DFT results

## zinc-blende InSb (F$\bar{4}$3m)
HSE results
shear modulus of a randomly oriented polycrystal: 23.6 GPa
tensile modulus (isotropic): 60.1 GPa
isotropic Poisson's ratio: 0.271
C$_{11}$: 65.1 GPa
C$_{12}$: 33.1 GPa
C$_{13}$: 33.1 GPa
experiment: shear modulus 24.2 GPa (zincblende, isotropic polycrystal average), Young's modulus 61.9 GPa (zincblende, isotropic polycrystal average), Poisson's ratio 0.298 (isotropic average of measured elastic constants), C11 66.7 GPa (cubic, single crystal), C12 36.7 GPa (zincblende, 298 K)

## F$_{3}$MnNa (Pnma)
r2SCAN0 results
shear modulus of a randomly oriented polycrystal: 30.7 GPa
tensile modulus (isotropic): 80.4 GPa
isotropic Poisson's ratio: 0.310
C$_{11}$: 134 GPa
C$_{12}$: 45.7 GPa
C$_{13}$: 58.3 GPa